Calculated properties

* CdBiS$_{2}$Br in #12: r2SCAN V/N 25.4 Å³ per atom [measured: volume = 24.94 Å³/atom (293 K, diffraction)]
* Sc$_{2}$GaAlO$_{6}$ in #146, Zn$_{\mathrm{Ga}}$ center, sublattice concentration 1/4: r2SCAN net spin magnetic moment per cell 1 μB, maximum site-projected spin moment 0.125 μB
* Zn$_{2}$SnSiO$_{6}$ in #146: SevenNet-l3i5 (machine-learned potential) V/N 10.2 Å³ per atom
* In$_{3}$P$_{2}$Sb in #119: r2SCAN+D3(BJ) (remark: doubtful: the gap is so narrow that the bands may be crossed or inverted) calculated band-gap energy 0.14 eV